{"compound": "SrCaO4 (strontium calcium oxide)", "space_group": "C2", "system": "biaxially strained by +1.5% in the (001) plane", "method": "DFT (r2SCAN)", "lowest zone-center optical phonon frequency (negative if imaginary) [cm⁻¹]": 131.0, "average lattice thermal conductivity at 300 K [W/m·K]": 5.558, "isotropic average of the lattice thermal conductivity tensor at 300 K in the absence of isotopic disorder [W/m·K]": 5.579}
{"compound": "Sr2ZnCd3Ge2Si2", "space_group": "C2", "method": "DFT (r2SCAN)", "E_form [eV/atom]": -0.31}
{"compound": "Zr4Ag intermetallic", "space_group": "I4/mmm", "method": "DFT (r2SCAN)", "bulk resistivity × MFP, c direction [10⁻¹⁶ Ω m²]": 24.16}
{"compound": "MnSiAl", "space_group": "P42/mmc", "method": "HSE12s", "remark": "doubtful", "mean atomic volume [Å³ per atom]": 17.2}
{"compound": "Cd2Pb2AsP2Sb", "space_group": "C2", "method": "DFT (LDA)", "remark": "doubtful: it includes the strain energy of another functional's geometry", "E_form [eV/atom]": 0.14}
{"compound": "Nb3VMo4 intermetallic", "space_group": "P4/mmm", "method": "hybrid DFT (HSE06)", "mean atomic volume [Å³ per atom]": 15.8}
{"compound": "BaAg2SiSe4", "space_group": "I-42m", "method": "r2SCAN+rVV10", "mean atomic volume [Å³ per atom]": 25.7}
{"compound": "Y3LuB4 (yttrium lutetium boride)", "space_group": "Cm", "system": "biaxially strained by -1.6% in the (001) plane", "method": "MACE-MPA-0 (machine-learned potential)", "strain energy per atom [meV/atom]": 6.061, "mean in-plane stress (negative in compression) [GPa]": -3.308}
{"compound": "TaTi3 intermetallic", "space_group": "I4/mmm", "method": "DFT (r2SCAN)", "density ρ [g/cm³]": 7.680, "avg. NN distance rNN [Å]": 2.887, "unit-cell parameter a [Å]": 4.083, "c lattice constant [Å]": 8.417, "average nearest-neighbor distance at the 12-coordinate Ti site [Å]": 2.917}
{"compound": "In4PAs2Sb", "space_group": "P-42m", "method": "DFT (LDA)", "C44 [GPa]": 35.16, "Poisson's ratio (Voigt–Reuss–Hill average)": 0.303, "theoretical Vickers hardness (Hv, empirical model) [GPa]": 4.035, "longitudinal sound velocity vl (polycrystalline) [km s⁻¹]": 4.092, "speed of sound (shear waves, polycrystal) [km s⁻¹]": 2.175, "elastic Debye temperature θD [K]": 238.3}
{"compound": "SiSSe", "space_group": "Cmmm", "system": "under an applied pressure of 4 GPa", "method": "r2SCAN+D3(BJ)", "remark": "without LO-TO splitting", "highest Γ-point phonon frequency [cm⁻¹]": 612}
{"compound": "Mg2HgZnTe4", "space_group": "Pmm2", "system": "+1.6% biaxial strain in the (100) plane", "method": "DFT (r2SCAN)", "mean atomic volume [Å³ per atom]": 33.5}
{"compound": "Si2Ge3C", "space_group": "Imm2", "method": "DFT-PBEsol", "bulk modulus B [GPa]": 100}
{"compound": "V2Ga intermetallic", "space_group": "I4/mmm", "method": "PET-MAD-S 1.6 (machine-learned potential)", "C44 [GPa]": 84.43, "Poisson's ratio (Voigt–Reuss–Hill average)": 0.335, "longitudinal sound velocity vl (polycrystalline) [km s⁻¹]": 5.703, "speed of sound (shear waves, polycrystal) [km s⁻¹]": 2.840, "elastic Debye temperature θD [K]": 396.0}
{"compound": "La3Y3Au4Zn2", "space_group": "I4/mmm", "method": "hybrid DFT (HSE06)", "E_form [eV/atom]": -0.67}
{"compound": "WMo2Si6 (tungsten molybdenum silicide)", "space_group": "C222", "method": "DFT (r2SCAN)", "G_VRH [GPa]": 165.0, "VRH Young's modulus [GPa]": 398.5, "Poisson's ratio (Voigt–Reuss–Hill average)": 0.207, "longitudinal sound velocity vl (polycrystalline) [km s⁻¹]": 7.704, "speed of sound (shear waves, polycrystal) [km s⁻¹]": 4.681, "elastic Debye temperature θD [K]": 649.3}
{"compound": "Zr3InN (zirconium indium nitride)", "space_group": "Pm-3m", "method": "hybrid DFT (HSE06)", "lowest zone-center optical phonon frequency (negative if imaginary) [cm⁻¹]": 21.89}
{"compound": "Y3Rh2Ag intermetallic", "space_group": "P4/mmm", "method": "rev-vdW-DF2", "mean atomic volume [Å³ per atom]": 21.0}
{"compound": "InGaAl2Sb4 (indium gallium aluminum antimonide)", "space_group": "I-4", "method": "CAM-B3LYP", "computed band gap [eV]": 3.40}
{"compound": "SiO2", "space_group": "P6322", "system": "under uniaxial strain of +0.8% in the [0001] direction", "method": "DFT-PBEsol", "remark": "without LO-TO splitting", "highest Γ-point phonon frequency [cm⁻¹]": 1224, "measured": "unstrained SiO2 (P42/mnm): highest zone-centre phonon = 966.2 cm⁻¹ (Raman)"}
{"compound": "Ca4PNBr2", "space_group": "P2/m", "method": "r2SCAN+SOC", "computed smallest direct gap [eV]": 1.700}
{"compound": "PdNiGe2Si2", "space_group": "R-3m", "system": "in the unit cell of CoNiGe2Si2", "method": "OFR2", "computed band gap [eV]": 0.00}
{"compound": "MgScTa intermetallic", "space_group": "I4mm", "system": "in the unit cell of MgScZr", "method": "DFT (r2SCAN)", "remark": "without LO-TO splitting", "highest Γ-point phonon frequency [cm⁻¹]": 219}
{"compound": "MgPb2Sn2Se5 (magnesium lead tin selenide)", "space_group": "R3m", "method": "PET-OMat-S (machine-learned potential)", "C44 [GPa]": 34.75, "Poisson's ratio (Voigt–Reuss–Hill average)": 0.295, "longitudinal sound velocity vl (polycrystalline) [km s⁻¹]": 3.456, "speed of sound (shear waves, polycrystal) [km s⁻¹]": 1.864, "elastic Debye temperature θD [K]": 205.7}
{"compound": "Au2AgPdIn2 intermetallic", "space_group": "C2", "method": "DFT-PBEsol", "remark": "doubtful: the cells may differ in a second way, such as a distortion that only some of them made, so their differences needn't come from the stated change", "density of states N(E) averaged over approximately EF ± 0.2 eV [states/eV per atom]": 0.305, "G_VRH [GPa]": 25.30, "VRH Young's modulus [GPa]": 71.08}
{"compound": "Ti5Rh intermetallic", "space_group": "P4/mmm", "method": "rSCAN", "density of states N(E) averaged over approximately EF ± 0.2 eV [states/eV per atom]": 1.157}
{"compound": "NaGeN", "space_group": "P63mc", "method": "DFT-PBEsol", "E_form [eV/atom]": -0.24}
{"compound": "Ga3Al2P4As", "space_group": "R3m", "method": "DFT-PBEsol", "remark": "without LO-TO splitting", "highest Γ-point phonon frequency [cm⁻¹]": 451}
{"compound": "MgHgZn2TeSe3", "space_group": "Cm", "method": "SevenNet-0 (machine-learned potential)", "E_form [eV/atom]": -0.65}
{"compound": "Mg2LaZnP3 (magnesium lanthanum zinc phosphide)", "space_group": "P63/mmc", "method": "PET-MAD-S 1.6 (machine-learned potential)", "lowest zone-center optical phonon frequency (negative if imaginary) [cm⁻¹]": 35.02}
{"compound": "InAl4N2P3", "space_group": "R3m", "method": "DFT (LDA)", "G_VRH [GPa]": 48.82, "VRH Young's modulus [GPa]": 127.0, "C11 [GPa]": 172.4, "C12 [GPa]": 73.82, "C13 [GPa]": 58.98, "C33 [GPa]": 230.4}
{"compound": "ZnCd2Al2S6 (zinc cadmium aluminum sulfide)", "space_group": "P1", "system": "in the unit cell of ZnCd2Al2Se6", "method": "HISS", "computed smallest direct gap [eV]": 3.313}